{"formula": "BaGe₂O₄", "sg": "No. 2", "xc": "r2SCAN", "cell volume per atom [Å^3/atom]": 18.6}
{"formula": "Li2Cd4BeSe6", "sg": "I-4", "xc": "HSEsol", "cell volume per atom [Å^3/atom]": 23.1}
{"formula": "FePt₂Cu", "sg": "No. 139", "xc": "r2SCAN", "cell volume per atom [Å^3/atom]": 13.7}
{"formula": "BiInO₃", "sg": "No. 15", "xc": "r2SCAN", "cell volume per atom [Å^3/atom]": 14.7, "lab value": "BiInO3 (Pna21): volume 13.99 Å³/atom (diffraction)"}